Calculated properties

[r²SCAN] tetragonal SmMnGaAlGe [P4/nmm]: shear modulus = 49 GPa, E = 123 GPa
[PBEsol+DMFT at 600 K with a fixed double counting] tetragonal Sm5Co7BH9 [P4/nmm], double counting: fixed, bands: pbesol, kelvin: 600 (remark: 4f levels left out): relative DMFT spectral weight of the magnetic ions at the poorer gap edge (taken as 0 for no gap or a gap set by a wide band) = 0.00 %
[r²SCAN] orthorhombic TiCrB4 [Pbam]: V/N = 8.4 Å3/atom
[r²SCAN+D4] hexagonal TiHg2 [P6/mmm]: V/N = 19.9 Å3/atom
[GGA-PBEsol] cubic Sc2GaAl [Fm-3m]: K_0 = 82 GPa
[r²SCAN] orthorhombic Ga6Se [Pmna]: calculated smallest direct gap = 1.00 eV
[r²SCAN] orthorhombic Ag2HfSiO5 [Cmcm]: V/N = 12.8 Å3/atom
[r²SCAN] ZrBe12 [I4/mmm]: K_0 = 128 GPa
[r²SCAN] rhombohedral NaLiSn2 [R-3m]: shear modulus = 12 GPa, E = 30 GPa
[r²SCAN] cubic Ho3Ta5Os8 [Pm-3m]: shear modulus = 98.8 GPa, E = 260 GPa
[r²SCAN+rVV10] NiAs-type NiS: V/N = 13.9 Å3/atom; vs lab value: volume 13.71 Å³/atom (300 K, diffraction)
[r²SCAN] cubic WFe [Pm-3m]: K_0 = 251 GPa